DFT results

With DFT-HSE06, we obtain for monoclinic Cu2ZnSiTe2Se2 (C2) a net magnetization of 0.0 μ_B/atom.
As measured, MnAs (P63/mmc) has a saturation moment per atom of 1.725 μB (hexagonal NiAs-type, 4.2 K). With DFT-r2SCAN, we obtain for α-manganese arsenide a net magnetization of 1.8 μ_B/atom.
With DFT-r2SCAN, we obtain for orthorhombic ErFeC2 (Amm2) (remark: 4f moments left out) a net magnetization of 0.0 μ_B/atom.
Calculations on Na2USe3 (C2/m) with r2SCAN+U (remark: the magnetic order is undecided) yield a net magnetization of 0.3 μ_B/atom.
With DFT-r2SCAN, we obtain for Sc5O6 (C2/m) a net magnetization of 0.0 μ_B/atom.
With DFT-r2SCAN, we obtain for tetragonal Fe3Co5 (P4/mmm) a net magnetization of 2.3 μ_B/atom.
With r2SCAN+U, we obtain for monoclinic Zn3Ni4Sb2O12 (C2/c) a net magnetization of 0.0 μ_B/atom.
With DFT-r2SCAN, we obtain for monoclinic SrAg2In3 (C2/m) a net magnetization of 0.0 μ_B/atom.
With r2SCAN+rVV10, we obtain for RhAsS (P213) a net magnetization of 0.0 μ_B/atom.
With r2SCAN+U+rVV10, we obtain for monoclinic AlVTe2O8 (P2_1/c) a net magnetization of 0.0 μ_B/atom.
With DFT-r2SCAN, we obtain for cubic Sr3Rh4Si4 (I-43m) a net magnetization of 0.0 μ_B/atom.
Calculations on Sc2Ni12P7 (P-6) with DFT-r2SCAN yield a net magnetization of 0.0 μ_B/atom.
Calculations on rhombohedral Y2CSe (R-3m) with DFT-r2SCAN yield a net magnetization of 0.0 μ_B/atom.
Experimentally, MnSb2O6 (P-31m) has a saturation moment per atom of 0.5444 μB (powder, in a saturating field, 2.4 K, pulsed-field magnetisation up to 25 T). Calculations on trigonal manganese antimonate (P-31m) with DFT-r2SCAN yield a net magnetization of 0.0 μ_B/atom.
With r2SCAN+rVV10, we obtain for tetragonal Mg3ZnTe4 (I-42m) a net magnetization of 0.0 μ_B/atom.
With HSE06+D3, we obtain for rhombohedral As2Te2Se (R-3m) a net magnetization of 0.0 μ_B/atom.
Calculations on orthorhombic La3BiO7 (Cmcm) with DFT-HSE06 yield a net magnetization of 0.0 μ_B/atom.
With DFT-r2SCAN, we obtain for tetragonal NdBiO2Cl2 (P4/nmm) (remark: 4f moments left out) a net magnetization of 0.0 μ_B/atom.
With r2SCAN+rVV10, we obtain for ZnCN2 (I-42d) a net magnetization of 0.0 μ_B/atom.
Calculations on monoclinic Ag2In2Te3Se (C2) with DFT-r2SCAN yield a net magnetization of 0.0 μ_B/atom.
With DFT-r2SCAN, we obtain for trigonal Cu2In3 (P-3m1) a net magnetization of 0.0 μ_B/atom.
With DFT-r2SCAN, we obtain for Dy6Ni2Ga (Immm) (remark: 4f moments left out) a net magnetization of 0.0 μ_B/atom.
With DFT-HSE06, we obtain for tetragonal AgCd2GaO4 (I-4) a net magnetization of 0.0 μ_B/atom.
Calculations on Sb8S3 (R-3m) with r2SCAN+rVV10 yield a net magnetization of 0.0 μ_B/atom.
With DFT-r2SCAN, we obtain for Sc5Co2 (C2/c) a net magnetization of 0.0 μ_B/atom.
Calculations on orthorhombic Sc4Ga3Ge (Imm2) with DFT-r2SCAN yield a net magnetization of 0.0 μ_B/atom.
Calculations on monoclinic Ti8ON3 (P2/m) with DFT-r2SCAN yield a net magnetization of 0.0 μ_B/atom.
Calculations on cubic Li2CuGa (F-43m) with DFT-r2SCAN yield a net magnetization of 0.0 μ_B/atom.
Calculations on 1T-hafnium ditelluride with r2SCAN+rVV10 yield a net magnetization of 0.0 μ_B/atom.
Calculations on Mg3In2Se6 (P-3m1) with DFT-r2SCAN yield a net magnetization of 0.0 μ_B/atom.
With DFT-r2SCAN, we obtain for Pd2AgSi4 (R-3m) a net magnetization of 0.0 μ_B/atom.
With DFT-r2SCAN, we obtain for Zn2WO4 (C2/c) a net magnetization of 0.0 μ_B/atom.